Simulation summary

GFN1-xTB (tight binding) gives trigonal ordered MoS1.5Se0.5 in P3m1, trigonal (uniaxial [1-100] strain of +3.6%, laterally clamped) (remark: doubtful: it relaxed to a cell whose proportions differ from the given one's by over 8%) a conduction-band effective mass of 0.80 m₀.
DFT (PBE) gives rhombohedral ordered Sn0.375Si0.625 in R3m, rhombohedral a formation enthalpy of 0.2 eV per atom.
SevenNet-l3i5 (machine-learned potential) gives orthorhombic ordered W0.5Mo0.5O3 in Cmm2, orthorhombic a cell volume per atom of 15 A^3/atom.
SevenNet-l3i5 (machine-learned potential) gives rhombohedral TiSc2SrO6 in R32, rhombohedral a cell volume per atom of 13 A^3/atom.
DFT (PBE) predicts that tetragonal ordered Ge0.5Si0.5O2 in I-4, tetragonal ((001) biaxial strain, ε_∥ = +2.25%, ε_⊥ = 0) (remark: without LO-TO splitting) has a highest Γ-point phonon frequency of 991 cm⁻¹.
DFT (PBEsol) predicts that trigonal Ca8CdMgSe10 in P3m1, trigonal has a calculated E_g of 1.2 eV.
MACE-MPA-0+D3(BJ) (machine-learned potential) predicts that tetragonal LiH2N in P4_2/ncm, tetragonal has a cell volume per atom of 7 A^3/atom. Experimentally, LiH2N (I-4) has a volume of 8.13 Å³/atom (diffraction).
PBE+D3 gives orthorhombic In3SbBi2 in Pmm2, orthorhombic ((001) biaxial strain, ε_∥ = +2%, ε_⊥ = 0) (remark: doubtful) a density of electronic states g(E) within roughly 0.4 eV on either side of the Fermi level of 0.308 states/eV per atom and a strain-induced change in total energy of 6.721 meV per atom.
DFT (PBE) predicts that CoAs2 in Pnnm (-1% uniaxial strain along [100]) has a longest Co bond length in the first coordination shell of 2.369 Å and a mean strain normal to the load axis of 0.392 %.
DFT (PBE) gives Tl2Ba2CuO6 in I4/mmm (+1.5% uniaxial strain along [110]) a lattice parameter a of 3.928 Å, a length of lattice vector c of 23.70 Å, a D_calc of 7.656 g/cm³, a mean nearest-neighbor separation of 2.142 Å, a shortest Cu–X distance (X in the first shell) of 1.964 Å and a longest Cu bond length in the first coordination shell of 1.964 Å. In experiments on unstrained Tl2Ba2CuO6 (I4/mmm), the density is 8.06 g/cm³. In experiments on unstrained Tl2Ba2CuO6 (tetragonal Tl-2201, I4/mmm), a = 3.86, c = 23.22 Å.
WC predicts that hexagonal lanthana (ε_biax = -0.75% in the (10-10) plane) (remark: doubtful) has a conduction-band effective mass of 1.32 m₀.
DFT (PBEsol) predicts that trigonal SnBaCO in P3m1, trigonal has a lowest Γ-point phonon frequency excluding acoustic modes (imaginary reported as negative) of 65.93 cm⁻¹.
PET-OMat-S (machine-learned potential) gives hexagonal zinc sulphide in P6_3/mmc, hexagonal a total-energy difference E − E_P63mc of 343.4 meV per atom.
PET-OMat-S (machine-learned potential) predicts that trigonal Nb2TaVN4 in P3m1, trigonal (14% unlike-species pairs, P3m1 ordering) has a formation enthalpy of -1.1 eV per atom.
MACE-MPA-0 (machine-learned potential) gives trigonal ordered Ge0.75Sn0.25I2 in P3m1, trigonal (remark: doubtful: it includes the strain energy of another functional's geometry) a formation enthalpy of -0.5 eV per atom.
DFT (PBEsol) predicts that ε-FeSi in P213 (-3% uniaxial strain along [001], other dimensions held) (remark: doubtful: the gap is so narrow that the bands may be crossed or inverted) has a calculated E_g of 0.1 eV. Measurements on unstrained FeSi (B20 cubic chiral, P213) find a band gap of 0.06 eV (single crystal, electrical resistivity).
GFN1-xTB (tight binding) predicts that orthorhombic VW3S8 in Pmm2, orthorhombic (remark: without LO-TO splitting) has a highest Γ-point phonon frequency of 450 cm⁻¹.
DFT (PBEsol) predicts that cubic MnMo in Pm-3m, cubic has a D_calc of 9.719 g/cm³, a mean nearest-neighbor separation of 2.558 Å, a lattice parameter a of 2.954 Å and a closest interatomic contact involving molybdenum of 2.558 Å.
DFT (PBE) predicts that Ba3Fe4As4 in Pmmm has a cell volume per atom of 23 A^3/atom.
DFT (PBEsol) gives hexagonal Ni6HfGe3Si3 in P-6m2, hexagonal (ε_biax = -2.25% in the (0001) plane) a cell volume per atom of 12 A^3/atom.
PET-OMat-S (machine-learned potential) gives A7 antimony (shear strain of +2.25% between the [0001] and [1-100] directions) a lowest Γ-point phonon frequency excluding acoustic modes (imaginary reported as negative) of 110.8 cm⁻¹.
r2SCAN meta-GGA predicts that orthorhombic WCrN2 in Pmm2, orthorhombic (uniaxial [010] strain of +2%, laterally clamped) has a density of electronic states g(E) within roughly 0.2 eV on either side of the Fermi level of 0.663 states/eV per atom, an average band velocity magnitude at E_F of 3.198 10⁵ m/s, a strain-induced change in total energy of 7.582 meV per atom and an axial stress under uniaxial loading (tensile positive) of 13.35 GPa.
DFT-LDA predicts that cubic PdNi3Mn4 in Im-3m, cubic has a cell volume per atom of 12 A^3/atom.
r2SCAN meta-GGA predicts that trigonal PbCdPCl in P3m1, trigonal has a calculated E_g of 0.0 eV.
DFT (PBE) predicts that cubic tantalum monocarbide in Fm-3m, cubic (same cell size and shape as VC) has a second-order elastic constant C44 of 236.3 GPa, a Poisson's ratio (Hill) of 0.290, a longitudinal sound velocity v_l (polycrystalline) of 8.382 km/s, a polycrystalline transverse sound velocity of 4.559 km/s and a Debye temperature (elastic) of 728.4 K. Measurements on unstrained TaC (NaCl type, Fm-3m) find a Debye temperature of 616 K (calorimetric). Measurements on unstrained TaC (face centered cubic, Fm-3m) find a Poisson's ratio of 0.24.
r2SCAN+rVV10 gives trigonal Sc2YLaO6 in P-3m1, trigonal a direction-averaged hole mass m_h (harmonic mean) of 1.636 m₀.
WC predicts that tetragonal FeMnCr4B4 in P4/m, tetragonal has a total magnetic moment per atom of 0.3 μB/atom.
DFT-LDA gives CaCdCl4 in C2/m (remark: doubtful: it includes the strain energy of another functional's geometry) a formation enthalpy of -1.9 eV per atom.
DFT (PBE) gives BaFe2As4 in Fddd a cell volume per atom of 22 A^3/atom.
DFT (PBE) predicts that tetragonal Co8MoNb3 in P-4m2, tetragonal (under 12 GPa) has a lattice parameter a of 4.667 Å, a length of lattice vector c of 6.600 Å, a D_calc of 9.774 g/cm³, a mean nearest-neighbor separation of 2.448 Å, a shortest Nb–X distance (X in the first shell) of 2.675 Å and a longest Nb bond length in the first coordination shell of 2.895 Å.
DFT-LDA predicts that orthorhombic InCuPI in I2_12_12_1, orthorhombic (ε_biax = -1.5% in the (100) plane) has a calculated lowest direct bandgap of 0.524 eV.
DFT (PBE) gives fcc cobalt a Debye temperature (elastic) of 507.0 K. In the lab, Co (Fm-3m) shows a Debye temperature of 410 K (cubic).